DFT results

compound & symmetry & system & functional & theoretical band gap [eV] & experiment \\
\hline
wurtzite BeO & P6₃mc & under +3.6% shear between [11-20] and [0001] & HSE06 & 9.44 & unstrained BeO (wurtzite, P63mc): band gap = 10.6 eV \\
tetragonal ScIrCoIn & I-4m2 & - & HSE12s & 0.00 & - \\